Simulation summary

We ran DFT (r2SCAN) on PdCuIn4 in I422 and found that its computed band gap is 0.00 eV.
When CuNiH3 in No. 221 (in the LiNiH3 lattice) is calculated with r2SCAN+rVV10, the N(E) within ~0.2 eV of E_F is 0.148 states/eV per atom and the largest on-site spin moment is 0.000 μB.
When Pd2PtSn in P4/mmm is calculated with DFT (r2SCAN), the computed band gap is 0.00 eV.
When InSnF5 in Immm (+1.5% biaxial strain in the (001) plane) is calculated with DFT-PBEsol, the softest optical mode frequency at q = 0 (negative if unstable) is 19.14 cm^-1, the orientationally averaged electronic relative permittivity ε_r,∞ is 2.779 and the long-wavelength refractive index n_∞ averaged over polarisation directions is 1.667.
When MoW3Se12 in R-3 is calculated with GFN1-xTB (tight binding), the B_0 is 97 GPa.
We ran optB88-vdW on TiNbRu3Ag in No. 38 and found that its N(E) within ~0.2 eV of E_F is 0.640 states/eV per atom.
When ordered Sc0.625Ga0.375N in No. 47 (in the Sc5In3N8 lattice) is calculated with hybrid DFT (HSE06), the computed band gap is 1.88 eV.
When BiCrO3 (C2/c) is measured, the saturation moment per atom is 0.01 μB (in a saturating field, approximate weak net moment of antiferromagnet, below 120 K). When BiCrO3 in R3c is calculated with vdW-DF-cx, the magnetic moment is 0.00 μB per atom.
When MgAl2TiO6 in R-3 is calculated with HSE06+BSE, the E_b (lowest direct exciton) is 1.486 eV, the energy of the first bright exciton is 3.912 eV and the refractive index n at 589 nm with electron-hole interaction is 2.036.
We ran DFT (r2SCAN) on KBaAs in No. 216 and found that its E_form is -0.98 eV/atom.
We ran DFT (r2SCAN) on MgPb2Br5Cl in No. 8 and found that its Mg-site bond length averaged over the 6 nearest neighbours is 2.697 Å.
When La2PdCuGe2 in No. 187 (uniaxially strained by +0.8% along [1-100]) is calculated with DFT (r2SCAN), the V/N is 22.7 Å³/atom.
When A15 Mo3Sn in No. 223 (under biaxial strain of -0.8% in the (110) plane) is calculated with PET-MAD-S 1.6 (machine-learned potential) (remark: without LO-TO splitting), the ω_max(Γ) is 242 cm^-1.
We ran DFT-PBEsol on Au5Ag in P4/mmm (on the lattice of Au5Cu) and found that its N(E) within ~0.2 eV of E_F is 0.264 states/eV per atom.
We ran MS2 on CaMn2Si2N in No. 139 (remark: not the ground state) and found that its computed band gap is 0.00 eV.
When silver tetraiodozincate in No. 111 is calculated with PET-MAD-S 1.6 (machine-learned potential), the softest optical mode frequency at q = 0 (negative if unstable) is 26.20 cm^-1.
We ran TASK on SrSnSSe in No. 25 and found that its m_e* is 0.33 m_e.
When YGaGe2 in No. 123 is calculated with DFT (LDA), the B_0 is 84 GPa.
As measured, unstrained Ba2In2O5 (Ima2) has a volume of 16.97 Å³/atom (diffraction). When barium indate in No. 46 (under biaxial strain of +1% in the (001) plane) is calculated with MS-B86bl, the V/N is 17.7 Å³/atom.
We ran hybrid DFT (HSE06) on ordered Ge1.5Sn1.5C in No. 160 and found that its E_form is 0.52 eV/atom.
We ran DFT-PBEsol on ordered In0.2Al0.8Sb0.2As0.8 in No. 160 and found that its B_0 is 64 GPa.
When AgCd2AlTe4 in I-42m (+3% biaxial strain in the (001) plane, other dimensions held) is calculated with PET-OMAD-S (machine-learned potential), the softest optical mode frequency at q = 0 (negative if unstable) is 40.33 cm^-1.
We ran DFT-PBEsol on RbNaS in No. 129 (uniaxially strained by -0.5% along [001]) and found that its computed band gap is 2.36 eV.
We ran LC-ωPBE on Tl2SBr3Cl3 in No. 42 and found that its computed band gap is 6.78 eV.